DFT results

PBEsol predicts that cubic perovskite SrNbO3 [Pm-3m] (+2% uniaxial strain along [001]) has a D$_{calc}$ of 5.808 g cm⁻³, a mean nearest-neighbour distance of 2.173 angstrom, a distance from niobium to the closest atom in its first coordination shell of 1.998 angstrom, a longest Nb–X distance (X = first-shell neighbor) of 2.047 angstrom and a mean lateral strain ε$_{lat}$ of -0.432 %.
r²SCAN gives CdMg$_{2}$ZnS$_{3}$Se [Cm, monoclinic] a harmonic average of the effective mass of holes over crystal directions of 0.556 mₑ.
PBEsol predicts that Cu2CdSiSe4 [I-4] has an electron effective mass m* of 0.06 mₑ.
PBE gives PrP [Fm-3m] a volume of 25.1 Å3/atom. Measurements on PrP (Fm-3m) find a volume of 25.86 Å³/atom (diffraction).
MACE-MPA-0 (machine-learned potential) gives Mn$_{2}$Fe$_{2}$N [Pmma, orthorhombic] a bulk modulus of 155 GPa.
LDA gives IrPt$_{2}$NiSi$_{4}$ [Pm, monoclinic] a unit-cell edge length a of 5.348 angstrom, a unit-cell parameter b of 3.485 angstrom, a c of 5.885 angstrom, a D$_{calc}$ of 11.41 g cm⁻³, a mean nearest-neighbour distance of 2.359 angstrom and a cell angle beta (conventional cell) of 90.03 deg.
r²SCAN gives GeScSbSe$_{4}$ [I$\bar{4}$m2, tetragonal] (-1.2% [001] uniaxial strain) (remark: doubtful: the gap is so narrow that the bands may be crossed or inverted) a theoretical bandgap energy of 0.14 eV.
PBEsol gives LiZn$_{3}$B [P6/mmm, hexagonal] (remark: doubtful) a N(E) within ~0.2 eV of E$_{F}$ of 0.243 states/eV per atom.
PBEsol gives Mn$_{3}$CuAs$_{2}$ [P4mm, tetragonal] a unit-cell edge length a of 3.659 angstrom, a c of 5.950 angstrom, a D$_{calc}$ of 7.883 g cm⁻³, a mean nearest-neighbour distance of 2.409 angstrom, a distance from arsenic to the closest atom in its first coordination shell of 2.398 angstrom and a longest As–X distance (X = first-shell neighbor) of 2.618 angstrom.
PBEsol gives Ni$_{2}$SnBi [P$\bar{6}$m2, hexagonal] a lowest zone-centre optic mode frequency (negative when imaginary) of 118.0 1/cm.
PBEsol predicts that SiC [P6$_{3}$mc, hexagonal] ((0001) in-plane biaxial strain of +1%) has an E$_{strain}$ of 3.716 meV atom⁻¹ and a mean biaxial stress (tension positive) of 5.724 GPa.
PBE gives Cd$_{2}$HgTe$_{3}$ [C222$_{1}$, orthorhombic] an E$_{f}$ of -0.36 eV per atom.
r²SCAN gives B20 CoGe [P2$_{1}$3, cubic] (under 4 GPa) a volume of 11.7 Å3/atom.
EAM (force field) predicts that CoAg$_{2}$Al [P3m1, trigonal] has a lowest zone-centre optic mode frequency (negative when imaginary) of 54.55 1/cm.
PBEsol gives Hf$_{2}$CN [P4/mmm, tetragonal] a lowest zone-centre optic mode frequency (negative when imaginary) of 158.3 1/cm.
LDA predicts that Zr2In3Al3 [P-4m2] has a theoretical bandgap energy of 0.00 eV.